First-principles data

Formula, Symmetry, Case, Theory, Remark, Result, measured
Co2Cu4PdPt, "P4mm, No. 99", -, GGA-PBE, -, density of states within about 0.2 eV of the Fermi level 0.744 states/eV per atom; spin polarisation near the Fermi level -50.67 %; largest spin moment on one atom 1.777 μB, -
Ge2HfO8Si, "Pmmm, No. 47", -, SevenNet-l3i5 (machine-learned potential), without LO-TO splitting, highest zone-center phonon 881 cm⁻¹, -
MnSn2, "I4/mcm, No. 140", -, GGA-PBE, -, density of states within about 0.2 eV of the Fermi level 0.564 states/eV per atom; spin polarisation near the Fermi level -20.38 %; largest spin moment on one atom 2.480 μB, "ordered moment 2.33 μB (tetragonal, for Mn, 4.2 K)"
AlLaO3, "Imma, No. 74", +3.6% biaxial strain parallel to (001), r²SCAN, -, volume 11.5 Å³ per atom, unstrained AlLaO3 (Pm-3m): volume 11.08 Å³/atom (diffraction)
PtWSe4, P2/m, -, optB88-vdW, -, volume 22.7 Å³ per atom, -
CdPb3Sn2Te6, "Amm2, No. 38", -, MACE-MPA-0 (machine-learned potential), -, lowest optical phonon at the zone centre (negative if imaginary) -37.76 cm⁻¹, -
NaO2STa, "P4/mmm, No. 123", -2% biaxial strain parallel to (110), MACE-MPA-0+D3(BJ) (machine-learned potential), -, "energy relative to the unstrained cell 10.09 meV/atom; mean in-plane stress, positive in tension -5.387 GPa", -
Sc2PbTiO6, P4/mmm, -, SevenNet-0 (machine-learned potential), -, volume 12.8 Å³ per atom, -
ordered Hf0.25Zr0.75O2, "I-42m, No. 121", +2.25% biaxial strain parallel to (001), GGA-PBE, -, lattice constant a 5.230 Å; lattice constant c 10.46 Å; density 6.737 g/cm³; mean distance to the nearest neighbour 2.096 Å; strain normal to the (001) plane -0.814 %, -
BiPd, "P6_3/mmc, No. 194", +0.8% strain applied along the [1-100] axis, RPBE, -, density of states within about 0.2 eV of the Fermi level 0.478 states/eV per atom; mean Fermi velocity 8.572 10⁵ m/s, -
Pd2Si4W3, "C2/m, No. 12", -, MACE-MPA-0 (machine-learned potential), -, lowest optical phonon at the zone centre (negative if imaginary) 57.47 cm⁻¹, -
Co2Fe5Ni3, "P4/mmm, No. 123", -, LDA, -, density of states within about 0.2 eV of the Fermi level 1.271 states/eV per atom; spin polarisation near the Fermi level 17.34 %; largest spin moment on one atom 2.435 μB, -